First-principles data

Crystal; Symmetry; System; Method; Atomic volume [Å³/atom]; expt.
triclinic CH2N4; P1, No. 1; -; PET-OMAD-S+D3(BJ) (machine-learned potential); 10.1; -
Ag (metallic silver); -; +1.5% biaxial strain in the (110) plane; DFT-LDA; 16.3; unstrained Ag (Fm-3m): volume 16.87 Å³/atom (diffraction)
tetragonal B7N4P3; I-4m2, No. 119; -; r2SCAN meta-GGA; 8.1; -
trigonal InAl3P4; P3m1, No. 156; -; PET-OMat-S (machine-learned potential); 22.2; -